DFT results

Crystal & Space group & System & experiment & Method & Remark & Result \\
\hline
ScF3 & Pm-3m & - & density = 2.5 g/cm³, cohesive energy = 5.86 eV per atom (heats of formation) & r2SCAN & - & crystal density 2.59 g/cm³; signed distance to the hull of all other phases (positive above) -4235 meV per atom; E$_{coh}$ 5.90 eV/atom \\
Y$_{2}$O$_{2}$(O$_{2}$) & C2/m & - & - & HSE06 & - & magnetization M 0.00 μB/atom \\
MnSc$_{2}$O$_{4}$ & Fd$\bar{3}$m & - & - & r2SCAN & - & magnetization M 0.00 μB/atom \\
Hf2ZrGeO8 & I-42m & - & - & HSE06 & - & calculated lowest direct bandgap 6.08 eV \\
ZrWO$_{4}$ & I4$_{1}$/amd & - & - & r2SCAN & - & ΔE$_{f}$ -2.72 eV/atom \\
Gd$_{2}$SnSe$_{5}$ & Pbam & - & - & r²SCAN+rVV10 & - & incompressibility 73 GPa \\
Th$_{2}$Cu$_{2}$Sn & Cmmm & - & - & the Boltzmann equation for a metal (on r²SCAN's electron-phonon coupling, with PBEsol's spin-orbit correction) & - & electron mean free path λ at room temperature (r2SCAN, with any SOC correction) 3.1 nm; phonon-limited electrical resistivity at room temperature (r2SCAN, including any spin-orbit correction) 55.33 micro-ohm cm; r2SCAN square-wire resistivity ρ (w = 8 nm, T = 300 K, any SOC correction included) 52.7 micro-ohm cm; Drude relaxation time at room temperature (r2SCAN, with any spin-orbit correction) 7.2 fs; resistivity anisotropy ρ$_{max}$/ρ$_{min}$ 1.55; smallest principal value of the phonon-limited resistivity tensor at room temperature 42.36 micro-ohm cm \\
(0001)-oriented BiSb$_{2}$Te$_{4}$ surface & R$\bar{3}$m & - & - & r²SCAN+rVV10 & - & E$_{vac}$ − E$_{F}$ 4.38 eV \\
Y$_{2}$PtSe & Cmcm & - & - & HSE06 & - & calculated energy band gap 0.00 eV \\
delafossite CuFeO$_{2}$ & R$\bar{3}$m & - & - & r²SCAN+U, with PBEsol+U's ε∞ & - & maximum phonon frequency ω$_{max}$ at Γ (with NAC) 684 cm-1; Δn(0) 1.043 \\
ScNi$_{2}$Si$_{2}$ & I4/mmm & - & - & r2SCAN & - & magnetization M 0.00 μB/atom \\
ZrCu2Si2 & I4/mmm & - & - & r2SCAN & - & crystal density 6.40 g/cm³; signed distance to the hull of all other phases (positive above) -15 meV per atom; E$_{coh}$ 5.06 eV/atom; DOS at E$_{F}$ 0.20 per eV per atom \\
AgIn3As2Te2 & P-4m2 & - & - & Boltzmann equation in r²SCAN+rVV10 & - & off-diagonal share of the phonon thermal conductivity at room temperature (r2SCAN including dispersion interactions) 3.74 %; mean phonon Γ/ω (r2SCAN+vdW, 300 K) 3.5 % \\
NaSbS2 & C2/m & - & - & r²SCAN+rVV10 & - & frequency of the softest optical mode at the Brillouin-zone center -170 cm-1; maximum phonon frequency ω$_{max}$ at Γ (with NAC) 346 cm-1 \\
mcbirneyite (Cu$_{3}$V$_{2}$O$_{8}$) & - & - & - & r²SCANh & - & ΔE$_{f}$ -1.75 eV/atom \\
DyHfB4 & P6/mmm & - & - & r2SCAN & - & λ$_{ep}$⟨(ħω)²⟩ with the r²SCAN functional 782 meV²; ω$_{log}$ 37.1 meV \\
Fe14CoGe & Cmmm & - & - & r2SCAN & - & ΔE$_{f}$ -0.05 eV/atom \\
ordered Ga$_{0.25}$Al$_{0.75}$N & Pm & - & Ga0.25Al0.75N (alloy, P63mc): band gap = 5.2 eV (film, doped, 295 K, photoluminescence) & DD-r²SCANH with spin-orbit coupling & - & calculated energy band gap 5.82 eV \\
(210)-oriented ZnHfN$_{2}$ surface & Pna2$_{1}$ & - & - & r2SCAN & perhaps lowered by a distortion & surface energy γ 1.77 J/m² \\
SrZn$_{2}$O$_{3}$ & Cmc2$_{1}$ & - & - & PBE0 & without LO-TO splitting & maximum zone-center phonon frequency (no LO-TO splitting) 571 cm-1 \\
Ga2BiP & I-42d & - & - & r2SCAN & - & crystal density 6.22 g/cm³; signed distance to the hull of all other phases (positive above) 60 meV per atom; E$_{coh}$ 3.05 eV/atom \\
Mg$_{3}$Te$_{2}$Se & Cmc2$_{1}$ & - & - & HSE06 & - & calculated lowest direct bandgap 3.37 eV \\
Cu$_{2}$ZrSe$_{3}$ & C2/m & temperature: 300 & - & Boltzmann equation in the hybrid HSE06 & - & average lattice thermal conductivity at room temperature from the Boltzmann transport equation (HSE06) 1.07 W/m-K; min. principal κ$_{L}$ (300 K, BTE, HSE06) 0.66 W/m-K; lattice thermal conductivity anisotropy ratio κ$_{max}$/κ$_{min}$ at room temperature (BTE, HSE06) 2.06; average phonon linewidth as a percentage of frequency at room temperature from a BTE calculation at the HSE06 level 6.10 %; relative coherence contribution to the lattice thermal conductivity at room temperature (BTE, HSE06) 16.20 % \\
DyMg2Cr3S8 & R-3m & - & - & HSE06 & 4f levels left out & calculated energy band gap 2.51 eV \\